Simulation summary

Crystal & Space group & System & Method & Volume per atom [A^3/atom] & measured \\
\hline
LaY2Cu & P4/mmm & - & SCAN & 27.9 & - \\
Y2GaAg & Fm-3m & - & PET-OMAD-S (machine-learned potential) & 22.6 & - \\
PbSnSSe & R3m & - & rev-vdW-DF2 & 27.8 & - \\
hexagonal LiSr$_{2}$AgSb$_{2}$ & P-6m2 & - & BEEF-vdW & 29.3 & - \\
cubic Pb$_{2}$CdTeO$_{6}$ & Fm-3m & - & HSE06 & 14.1 & - \\
stannite Cu$_{2}$CdSnSe$_{4}$ & I-42m & [001] axis strained uniaxially by +4.5% & HSEsol & 24.1 & unstrained Cu2CdSnSe4 (I-42m): volume = 24.26 Å³/atom (diffraction) \\
orthorhombic Cd$_{3}$S$_{2}$Se & Imm2 & - & GGA-PBEsol & 25.8 & - \\
trigonal Mg$_{2}$STe & P3m1 & P = 4 GPa & GAM & 26.4 & - \\